crystal	space group	case	method	result	observed
ReKN<sub>2</sub>	P6<sub>3</sub>/mmc, hexagonal	-	DFT (r2SCAN)	formation enthalpy -0.31 eV atom⁻¹	-
ZnSb<sub>2</sub>Se	R3m, rhombohedral	-	HSEsol	computed lowest direct bandgap 0.72 eV; crystallographic density D<sub>x</sub> 5.73 g/cm^3; energy above the convex hull of competing phases 129 meV atom⁻¹	-
antifluorite copper(I) telluride	-	-	r2SCAN+rVV10	net spin moment 0.00 μ_B/atom	-
Sr2Fe2O5	Ima2	-	r2SCAN+U	bulk modulus B 128 GPa	-
Ga<sub>2</sub>InRu	Pmn2<sub>1</sub>, orthorhombic	temperature: 300, bands: hse06, carriers: holes, doping: 19	phonons at Γ and the response to a field (r2SCAN+rVV10)	static permittivity entered in the AMSET transport calculation 31.9; effective polar phonon energy 28 meV	-
PaThGeTe	P4/nmm, tetragonal	-	DFT (r2SCAN)	net spin moment 0.62 μ_B/atom	-
Al<sub>4</sub>O<sub>11</sub>As<sub>2</sub>	P-1, triclinic	temperature: 300	HSE06+D3	HSE06 BTE lattice thermal conductivity κ<sub>L</sub> in the best-conducting direction at 300 K 7.88 W/(m·K); HSE06-BTE average κ<sub>lat</sub> at 300 K with no isotope scattering 5.66 W/(m·K); 4ph share of the total scattering rate of heat-carrying phonons at 300 K (HSE06 phonon BTE) 14.8 %; thermal-conductivity-weighted median phonon mean free path at 300 K from HSE06 BTE calculations 14.4 nm; lattice thermal conductivity along the a axis at 300 K from the Boltzmann transport equation with HSE06 7.13 W/(m·K); lattice thermal conductivity along the b axis at 300 K from the Boltzmann transport equation with HSE06 6.90 W/(m·K)	-
(001) PtMgO<sub>3</sub> surface	P2<sub>1</sub>/c, monoclinic	-	DFT (r2SCAN)	surface energy 1.63 J m-2	-
Li3CaPt2SnBi	P-4m2	-	DFT (r2SCAN)	crystallographic density D<sub>x</sub> 8.81 g/cm^3; energy above the convex hull of competing phases 122 meV atom⁻¹; cohesion energy 3.63 eV atom⁻¹; DOS(E<sub>F</sub>) 0.29 per eV per atom	-
Zn<sub>2</sub>Si<sub>5</sub>O<sub>12</sub>	P2<sub>1</sub>, monoclinic	-	DFT (r2SCAN)	net spin moment 0.00 μ_B/atom	-
Ta<sub>5</sub>Se<sub>8</sub>	C2/m, monoclinic	-	r2SCAN+rVV10	crystallographic density D<sub>x</sub> 9.38 g/cm^3; energy above the convex hull of competing phases 43 meV atom⁻¹; cohesion energy 5.74 eV atom⁻¹; DOS(E<sub>F</sub>) 0.24 per eV per atom	-
Tc4Os4CN	P3m1	-	DFT (r2SCAN)	net spin moment 0.00 μ_B/atom	-
CdI2-type hafnium diselenide	-	-	vdW-DF-cx	atomic volume 24.4 A^3/atom	-
WBa<sub>2</sub>O<sub>5</sub>	P4mm, tetragonal	-	DFT (r2SCAN)	electronic dielectric constant 3.62; min. optical phonon freq. (Γ point) 57 cm⁻¹; maximum zone-center phonon frequency with LO-TO splitting 858 cm⁻¹; mean polar phonon frequency 125 cm⁻¹	-
Ag<sub>4</sub>Pd<sub>4</sub>YLu	Amm2, orthorhombic	spin-orbit: if heavy	Ziman's formula (on r2SCAN's electron-phonon coupling, with PBEsol's spin-orbit correction)	temperature coefficient of the phonon-limited resistivity at 300 K (r2SCAN, with any spin-orbit correction) 0.350 % per K	-
LuNiZnSi2	I-4m2	(110) surface, no spin	DFT (r2SCAN)	work function Φ 4.26 eV	-
PbSr<sub>2</sub>RaTe<sub>4</sub>	Cmmm, orthorhombic	-	hybrid DFT (HSE06)	computed VBM–CBM gap 2.62 eV	-
NaNbSiO5	Pna21	-	r2SCAN with the gap of HSE06, with independent particles	optical constant k of the film at 193 nm 1.06; refractive index n of the film at 193 nm 2.02	-
LaAlO	P4/nmm	(100) surface	DFT (r2SCAN)	surface energy 0.26 J m-2	-
AlGeAs	P3m1	temperature: 300	Boltzmann equation in PET-MAD, on a structure that the potential relaxed and DFT didn't	off-diagonal fraction κ<sub>OD</sub>/κ<sub>L</sub> at 300 K (phonon Boltzmann transport, MLFF) 0.23 %; proportion of heat-carrying phonon scattering due to 4-phonon interactions at 300 K (Peierls-Boltzmann equation, machine-learning force field) 10.2 %; phonon MFP at 50% of cumulative κ<sub>L</sub> at 300 K from the Boltzmann transport equation with an MLIP 225.2 nm; 300 K lattice thermal conductivity (LTC) along a from the Peierls–Boltzmann equation using a machine-learned potential 44.65 W/(m·K); lattice thermal conductivity along the b axis at 300 K from the Boltzmann transport equation with a machine-learning potential 44.65 W/(m·K); c-axis lattice thermal conductivity at 300 K from the Boltzmann transport equation with a machine-learned potential 34.65 W/(m·K)	-
cubic Laves phase Co<sub>2</sub>Lu	-	ISPIN = 1	DFT (r2SCAN)	formation enthalpy -0.04 eV atom⁻¹	-
tetragonal lanthanum dicarbide	I4/mmm, tetragonal	-	DFT (PBEsol)	mean linear thermal expansion coefficient at 300 K (full QHA, PBEsol) 9.7 ppm/K; fraction of the positive contribution to thermal expansion canceled by modes with negative Grüneisen parameters at 300 K (PBEsol) 1 %	-
In2Te	P4/nmm	(110) surface	r2SCAN+rVV10	surface energy 0.36 J m-2	-
AlGaCdSiAs<sub>4</sub>	P-42<sub>1</sub>m, tetragonal	-	r2SCANh	atomic volume 23.2 A^3/atom	-
Ti<sub>3</sub>MgN<sub>4</sub>	Pm-3m, cubic	-	DFT (r2SCAN)	bulk modulus B 270 GPa	-
V<sub>4</sub>Ta<sub>2</sub>O<sub>9</sub>	P-3c1, trigonal	temperature: 300, grain: 50	Boltzmann equation in r2SCAN+U	mean fractional linewidth ⟨Γ/ω⟩ at T = 300 K from the r2SCAN+U phonon Boltzmann equation 1.51 %; relative contribution of phonon coherences to the lattice thermal conductivity at 300 K (BTE, r2SCAN+U) 3.29 %	-
WTi<sub>2</sub>Mg<sub>2</sub>N<sub>5</sub>	P6<sub>3</sub>/mmc, hexagonal	-	DFT (r2SCAN)	spectral bandwidth of optical hyperbolicity 0.59 eV; C* 6; lightness in CIE L*a*b* colour space 58; a* (CIE 1976 L*a*b*) 3; b* -5; lowest principal plasma energy 0.54 eV	-
MgSb<sub>2</sub>O<sub>6</sub> (magnesium antimonate)	P4<sub>2</sub>/mnm, tetragonal	-	hybrid DFT (HSE06)	computed lowest direct bandgap 3.30 eV; computed SOC-corrected band gap 3.31 eV; crystallographic density D<sub>x</sub> 6.02 g/cm^3; energy above the convex hull of competing phases -141 meV atom⁻¹	optical gap 4.3 eV (powder, optical), optical gap 4.05 eV (the middle of three measurements from 3.86 to 4.3 eV, at an unstated temperature), density 5.7 g/cm³ (bystromite)
ZnMo3O7	R3	-	r2SCANh	atomic volume 11.2 A^3/atom	-
TiZnNa<sub>2</sub>S<sub>4</sub>	I-4, tetragonal	-	DFT (r2SCAN)	crystallographic density D<sub>x</sub> 2.50 g/cm^3; energy above the convex hull of competing phases 65 meV atom⁻¹; cohesion energy 3.82 eV atom⁻¹	-
RhCa<sub>3</sub>	C2/m, monoclinic	-	DFT (r2SCAN)	electrical resistivity due to phonon scattering at 300 K in the direction of highest conductivity, calculated with r²SCAN 15.98 micro-ohm cm; r2SCAN electrical resistivity anisotropy ratio (max/min) 1.49; ρ<sub>ph</sub>(77 K) from Ziman's formula with r2SCAN 4.02 micro-ohm cm; phonon-limited temperature coefficient of resistivity α (r2SCAN, 300 K) 0.346 % per K; Drude relaxation time at 300 K (r2SCAN) 23.7 fs; intraband plasma energy at the r2SCAN level 3.25 eV	-
InI	Fm-3m	-	r2SCAN with the gap of HSE06, with independent particles	optical constant k of the film at 365 nm 1.21; refractive index n of the film at 365 nm 3.55	-